First-principles data

Compound  Space group  System  Method  Remark  Result  measured
ordered Ga$_{0.5}$Al$_{0.5}$P (11$\bar{2}$0) surface  P3m1  7.7 Å film  LDA  doubtful: it includes the strain energy of another functional's geometry  surface energy σ 0.9 J m-2  -
rutile VO2  P42/mnm  (100) surface, 9.1 Å film  PBEsol  -  mean NN distance 1.830 angstrom; separation of the film's two opposite outermost atomic planes 8.770 angstrom; minimum nearest-neighbour distance 1.748 angstrom  -
LiNa$_{5}$C$_{6}$  Imm2  -  optB88-vdW  doubtful: it includes the strain energy of another functional's geometry  E$_{form}$ 0.0 eV/atom  -
SnHfS$_{2}$Se$_{2}$  Pm  freestanding sheet, 1 layer  HSE06  -  theoretical E$_{g}$ 0.2 eV  -
CsSbF6  R-3  (11-20) surface, 3.8 Å film  HSE06@PBE  -  theoretical minimum vertical band gap 8.136 eV  -
WNbSSe$_{3}$  Pm  Cl on the Se site (site 1 of 6), 16.7% Cl  PBE+D3(BJ)  -  a-axis length 5.713 angstrom; b lattice parameter 3.293 angstrom; cell length c 12.49 angstrom; doped-site bond distance d$_{avg}$, averaged over the 3 nearest neighbours 2.494 angstrom; relative change in volume per atom -1.233 %  -
Co2NiRuSi8  P4/mmm  -  GFN1-xTB (tight binding)  doubtful: it relaxed to a cell whose proportions differ from the given one's by over 8%  transverse elastic wave velocity in the polycrystal 2.403 km/s; elastic Debye temperature θ$_{D}$ 330.6 K  -
ordered Sn$_{0.2}$Si$_{0.8}$C  R3m  neutral Sn vacancy defect, 40-atom cell  LDA  doubtful: the moment doesn't fit the electron count, so bands are partly filled on this k-mesh  total spin magnetic moment of the cell 1.13 Bohr magnetons; largest local spin magnetic moment μ$_{spin}$ 0.321 Bohr magnetons  -
K3TaO8  I-42m  Ti substituting for Ta, 1 in 4  optB88-vdW  -  total spin magnetic moment of the cell 1 Bohr magnetons; largest local spin magnetic moment μ$_{spin}$ 0.140 Bohr magnetons  -
Al$_{2}$ScYO$_{6}$  R3  -  LDA  -  a-axis length 5.142 angstrom; cell length c 13.41 angstrom  -
RuCuAl2  Cmme  (110) surface, 8.6 Å film  PBE  -  average DOS within approximately ±0.2 eV of the Fermi level 0.509 states/eV per atom  -
SnP$_{3}$  R$\bar{3}$m  neutral Sn vacancy defect, 32-atom cell  PBEsol  doubtful: the average over energy may be far from the value at the Fermi level itself, and can even change the other way  average DOS within approximately ±0.4 eV of the Fermi level 0.203 states/eV per atom  -
ordered Y$_{5}$Ge$_{1.5}$Si$_{1.5}$  P$\bar{6}$2m  neutral Y vacancy defect (next to 3 Ge), 32-atom cell  PBE  -  mean outward displacement of first-shell atoms from the defect site 0.101 angstrom; maximum atomic displacement in the host lattice 0.205 angstrom  -
beta-HgS  F-43m  -  LDA  -  average volume per atom 25 A^3/atom  volume = 25.05 Å³/atom (diffraction)
NiPdGe$_{2}$ (100) surface  Pmn2$_{1}$  3.5 Å film  SevenNet-0 (machine-learned potential)  -  surface energy σ 0.9 J m-2  -
CsH2AsO4  P21/m  -  PBEsol  -  E$_{form}$ -1.4 eV/atom  -
BiSbTe3  P2/m  sheet, 2 layers  HSE06@PBE  -  electron affinity 4.2 eV  -
NiPdGeSi (010) surface  Pmc2$_{1}$  18.2 Å film  PBE  -  mean NN distance 2.373 angstrom; separation of the film's two opposite outermost atomic planes 16.84 angstrom; minimum nearest-neighbour distance 2.333 angstrom  -
Cs3CuO  P63/mmc  -  LDA  -  E$_{form}$ -0.5 eV/atom  -
Ga$_{2}$Co$_{2}$ZnMn$_{3}$N$_{2}$  Fmmm  -  PET-OMat-S (machine-learned potential)  -  bulk modulus K 117 GPa  -
La$_{2}$Si$_{2}$O$_{7}$  P2$_{1}$/m  Bi on the Si site (site 2 of 2), 12.5% Bi  HSE06@PBE  -  theoretical largest spacing between adjacent energy levels near the Fermi level 3.225 eV; theoretical energy gap between occupied and unoccupied states 1.867 eV; total spin magnetic moment of the cell 1 Bohr magnetons; largest local spin magnetic moment μ$_{spin}$ 0.184 Bohr magnetons  -
ordered AlAs$_{0.5}$P$_{0.5}$  P3m1  neutral antisite P on the As sublattice (site 2 of 3), 48-atom cell, from the pure elements  PBEsol+D3(BJ)  doubtful: it includes the strain energy of another functional's geometry  formation energy -0.3 eV  -
Bi$_{5}$SbTe$_{2}$Se$_{7}$  -  freestanding sheet  r2SCAN  -  mean NN distance 2.898 angstrom; thickness d from the bottommost to the topmost atom 7.241 angstrom; a-axis length 4.192 angstrom; b lattice parameter 21.80 angstrom; average distance from Te to its 3 nearest neighbors 3.191 angstrom; average distance from Se to its 3 nearest neighbors 2.891 angstrom  -
MoGeSi  Fdd2  (010) surface, 4.4 Å film  PET-MAD-S 1.6 (machine-learned potential)  -  surface energy σ 1.8 J m-2  -
MnNaO$_{2}$  P$\bar{1}$  neutral Na vacancy defect, 32-atom cell  PBEsol  doubtful  total spin magnetic moment of the cell 0.034 Bohr magnetons; largest local spin magnetic moment μ$_{spin}$ 3.443 Bohr magnetons  -
CoAuGe2  Pmn21  -  PBE  -  a-axis length 3.641 angstrom; b lattice parameter 5.736 angstrom; cell length c 6.147 angstrom; mass per unit volume 10.38 g/cc; mean NN distance 2.448 angstrom; minimum nearest-neighbour distance 2.416 angstrom  -
Ga4TeSeS2  Cm  two-dimensional crystal, 2L  r2SCAN+D3(BJ)  -  mean NN distance 2.423 angstrom; thickness d from the bottommost to the topmost atom 12.89 angstrom; avg. interlayer spacing 8.037 angstrom  -
PbSi$_{3}$C$_{3}$Sn  P3m1  freestanding sheet, 2 layers  rev-vdW-DF2  -  cleavage energy 0.5 J m-2  -
InPS$_{4}$  C2  As on the S site (site 1 of 2), under +0.75% of biaxial strain in the (100) plane, 12.5% As  PBEsol  -  a-axis length 8.036 angstrom; b lattice parameter 9.022 angstrom; cell length c 5.657 angstrom; mean nearest-neighbor distance d$_{NN}$ of the dopant site 2.303 angstrom; relative change in volume per atom 0.433 %  -
antifluorite Na2S  Fm-3m  neutral S vacancy, 48-atom cell, Na-rich  LDA  doubtful: it includes the strain energy of another functional's geometry  formation energy 0.7 eV  -
Al$_{2}$Ni (001) surface  Immm  12.0 Å film  LDA  -  theoretical E$_{g}$ 0.0 eV  -
LiNaI$_{6}$O$_{16}$  P$\bar{4}$  -  PBE  doubtful  harmonic average of the effective mass of holes over crystal directions 3.511 m₀  -